DFT results

BeZn3S3Se [R3m]
functional: AM05
computed Eg: 1.9 eV

NbCuIn2 [P4/mmm]
functional: DFT-PBEsol
Debye temperature (elastic): 345.4 K

Al3As2Bi [Imm2]
functional: DFT-HSE06
computed minimum vertical band gap: 1.304 eV

Na2YKI5Br [P1]
functional: DFT-HSE06
formation enthalpy: -1.7 eV atom⁻¹

CaTiNiAs2 [I-4m2]
functional: DFT-HSE06
remark: doubtful: it includes the strain energy of another functional's geometry
formation enthalpy: -1.0 eV atom⁻¹

Rb2TaNbO6 [R3m]
functional: DFT-PBEsol
density: 6.780 g/cm^3
average nearest-neighbor distance ⟨dNN⟩: 2.099 Å
cell parameter a: 5.718 Å
unit-cell parameter c: 14.03 Å
average distance from the Rb site to its 12 nearest neighbors: 2.862 Å

MgAg2SiS4 [I-4]
functional: HISS
computed Eg: 3.5 eV

Cs2LiYI6 [Fm-3m]
functional: DFT-PBEsol
formation enthalpy: -1.7 eV atom⁻¹

Mo3Cu2Al3 [P3m1]
functional: PET-OMat-S (machine-learned potential)
remark: without LO-TO splitting
ω_max(Γ): 344 cm-1

platinum diarsenide [C2/c]
functional: DFT-PBEsol
modulus of rigidity (Hill average): 52.75 GPa
isotropic Young's modulus in the Voigt–Reuss–Hill (VRH) scheme: 135.3 GPa
νH: 0.282
isotropic aggregate VP: 4.223 km s⁻¹
polycrystalline shear wave velocity: 2.326 km s⁻¹

HfNb2C [Cmmm]
functional: MACE-MPA-0 (machine-learned potential)
lowest zone-center optical phonon frequency (negative if imaginary): 93.98 cm-1

LaY4Au [P4/mmm]
functional: DFT (LDA)
density of states within about 0.2 eV of the Fermi energy: 1.478 states/eV per atom

Ba4SrAu2S4O4 [Immm]
functional: DFT-HSE06
remark: doubtful: it includes the strain energy of another functional's geometry
formation energy referenced to the I4/mmm phases of Ba4SrAu2O8 and Ba4SrAu2S8: 117.1 meV per atom

AgNiP [F-43m], at the lattice parameters of CuNiP
functional: LAK
magnetic moment per atom: 0.0 μB per atom

BaCa2Mg [P4/mmm]
functional: MACE-MPA-0 (machine-learned potential)
compression modulus: 17 GPa

YGaAs2 [P-4m2]
functional: DFT (LDA)
mean atomic volume: 27 Å^3/atom

ZrTiAg2In2 [P-4m2]
functional: DFT-r2SCAN
frequency of the highest optical mode at Γ in the computed cell: 209.7 cm-1
formation energy referenced to the F-43m phases of ZrAgIn and TiAgIn: 10.13 meV per atom

ZrRhAs [F-43m]
functional: DFT-r2SCAN
remark: without LO-TO splitting
ω_max(Γ): 222 cm-1

Cs2MnF2Cl4 [I4/mmm]
functional: r2SCAN+rVV10
maximum atom-resolved spin moment: 2.671 Bohr magnetons

BaHSBr [P6_3mc]
functional: MS0
formation enthalpy: -1.6 eV atom⁻¹

AgInSe [Cmcm]
functional: DFT (LDA)
density of states within about 0.2 eV of the Fermi energy: 0.303 states/eV per atom

dicobalt nitride [Pnnm]
functional: DFT-r2SCAN
mean atomic volume: 9 Å^3/atom
experimental value: volume = 9.52 Å³/atom (diffraction)

lutetium pyrosilicate [Fd-3m]
functional: DFT-HSE06
computed minimum vertical band gap: 7.208 eV
experimental value: Lu2Si2O7 (C2/m): optical gap = 7.15 eV (10 K, exciton peak in synchrotron VUV luminescence excitation)

Ag2PbTe3 [Imm2]
functional: HISS
computed Eg: 0.0 eV